Simulation summary

We ran vdW-DF-C09 on cubic LuSeCl [F$\bar{4}$3m, cubic] and found that its volume is 23.9 A^3/atom.

We ran r2SCAN-L on wurtzite boron monophosphide and found that its volume is 11.7 A^3/atom. Experimentally, BP (F-43m) has a volume of 11.77 Å³/atom (diffraction).

When tetragonal LiCuH [P4/mmm, tetragonal] is calculated with PET-OMat-S (machine-learned potential) (remark: doubtful: it relaxed to a cell whose proportions differ from the given one's by over 8%), the volume is 9.2 A^3/atom.

When orthorhombic Hf$_{4}$Nb$_{4}$ZnIn [Cmmm, orthorhombic] is calculated with HSE06 hybrid DFT, the volume is 19.7 A^3/atom.